DFT results

PBE gives ordered Sn$_{0.1}$Si$_{0.4}$Ge$_{0.5}$ (R3m, no. 160) ((0001)-plane biaxial strain: -1%) a lattice constant a of 4.000 Å, a lattice constant c of 49.86 Å, a density of 4.284 g/cm³, a mean distance to the nearest neighbour of 2.437 Å, a shortest distance from Sn to its first shell of neighbours of 2.562 Å and a longest distance from Sn to its first shell of neighbours of 2.671 Å. PBEsol gives the cobalt manganese oxide CoMnO$_3$ (R-3, no. 148) (ε_[0001] = -3%, uniaxial) a calculated band gap of 0.00 eV. PET-OMat-S (machine-learned potential) gives rock-salt PbSe (Fm-3m, no. 225) a volume of 30.0 Å³/atom. As measured, it has a volume of 28.45 Å³/atom (120 K, diffraction). r2SCAN gives the hafnium vanadium oxide HfV$_3$O$_8$ (Pmmm, no. 47) a density of states within about 0.4 eV of the Fermi level of 0.442 states/eV per atom, a spin polarisation near the Fermi level of 99.92 % and a largest spin moment on one atom of 1.150 μB. PBE predicts that F2 Hf1 Mo1 N2 (P-4m2, no. 115) has a largest spin moment on one atom of 1.456 μB. PBE gives ordered Ga$_{1.5}$Al$_{0.5}$O$_3$ (R3, no. 146) (using the In$_3$AlO$_6$ cell parameters) an electron effective mass of 0.20 m_e. PBE predicts that ordered Ge$_{0.75}$Sn$_{0.25}$ (P-4m2, no. 115) has a bulk modulus of 52 GPa. PBEsol predicts that CrW3CN3 (P3m1) has a density of 14.15 g/cm³, a mean distance to the nearest neighbour of 2.131 Å, a lattice constant a of 2.830 Å, a lattice constant c of 11.13 Å and a mean distance from the Cr site to its 6 nearest neighbours of 2.082 Å. PBE+D3(BJ) predicts that the hafnium zirconium sulfide Hf$_2$ZrS$_6$ (R-3, no. 148) ((0001)-plane biaxial strain: +0.75%) has a strain normal to the (0001) plane of -0.297 %. r2SCAN predicts that TiO2(B) (C2/m) has a hole mass (harmonic mean over directions) of 3.765 m_e. As measured, TiO2 (anatase, I41/amd) has a hole mass of 0.8 m_e (298 K). HSE06@PBE gives Cd3Bi2S2Cl8 (C2/m) a calculated smallest direct gap of 3.819 eV. LDA predicts that ZrPCl (P-4m2) has a formation energy of -1.01 eV/atom. PBE predicts that the manganese ruthenium palladium nitride Mn$_6$RuPdN$_2$ (P4/mmm, no. 123) ((001)-plane biaxial strain: -0.75%) (remark: doubtful) has a lattice constant a of 3.849 Å, a lattice constant c of 7.807 Å, a density of 8.113 g/cm³, a mean distance to the nearest neighbour of 2.084 Å, a shortest distance from Mn to its first shell of neighbours of 1.932 Å and a longest distance from Mn to its first shell of neighbours of 1.952 Å. PET-MAD-S 1.6 (machine-learned potential) gives B4 In4 N12 Sc1 Y3 (P3m1, no. 156) a volume of 12.5 Å³/atom. SevenNet-0 (machine-learned potential) gives the scandium yttrium nitride ScYN$_2$ (P3m1, no. 156) (remark: without LO-TO splitting) a highest zone-center phonon of 496 cm-1. MACE-MPA-0 (machine-learned potential) gives Al3 Ga4 N4 Sb3 (Cm, no. 8) (remark: doubtful: it relaxed to a cell whose proportions differ from the given one's by over 8%) a shear modulus (Hill average) of 27.92 GPa, a Young's modulus (Hill average) of 74.77 GPa, a Poisson's ratio (Hill average) of 0.339, a longitudinal speed of sound in a polycrystal of 4.598 km/s, a transverse speed of sound in a polycrystal of 2.270 km/s and an elastic Debye temperature of 294.5 K.